Simulation summary

1. chalcopyrite CuGaSe2, (110) face, film thickness 4.0 Å: LDA calculated band gap 1.99 eV; vs experiment: bulk CuGaSe2 (chalcopyrite, I-42d): band gap 1.68 eV
2. iron cobalt silicide FeCo2Si6 (P-3m1, no. 164), (10-10) face, film thickness 6.5 Å: PBE (remark: doubtful) calculated band gap 0.00 eV
3. manganese zinc sulfide Mn3ZnS4 (Pm-3m, no. 221): PET-OMat-S (machine-learned potential) transverse speed of sound in a polycrystal 3.065 km/s, elastic Debye temperature 390.9 K
4. lanthanum lutetium oxide La3LuO6 (Cm, no. 8): PBE (remark: doubtful: it includes the strain energy of another functional's geometry) formation energy -3.33 eV/atom
5. Hf5C2N3 (C2/m), O substituting for N (site 2 of 2), 1 in 9: PBEsol density of states within about 0.4 eV of the Fermi level 0.238 states/eV per atom
6. CdZnO2 (Pmmm): PBEsol density 7.627 g/cm³, mean distance to the nearest neighbour 2.180 Å, lattice constant a 3.127 Å, lattice constant b 4.553 Å, lattice constant c 9.624 Å, mean distance from Cd to its 6 nearest neighbours 2.325 Å
7. GeSb2SeTe3, sheet, biaxial strain ε_∥ = +1%: PBEsol (remark: doubtful) ionization energy 4.68 eV
8. orthorhombic GeS, sheet, thickness of 2 layers: r²SCAN+rVV10 calculated band gap 1.69 eV; vs experiment: GeS (Pnma): band gap 1.6 eV (nanostructure, 60 layers, absorption edge)
9. cryolite-type Na3ScCl6, (010) face, film thickness 14.4 Å: PBE electron affinity 3.71 eV
10. AlB2-type TiB2 (P6/mmm, no. 191): PBEsol density of states within about 0.4 eV of the Fermi level 0.124 states/eV per atom
11. Ge4SSeTe2 (Pm, no. 6): HSE06@PBE calculated band gap 0.95 eV
12. B20 NiSi (P213): PBE (remark: doubtful: it includes the strain energy of another functional's geometry) formation energy -0.38 eV/atom; vs experiment: NiSi (Pnma): formation enthalpy -20.6 kcal/mol (298 K)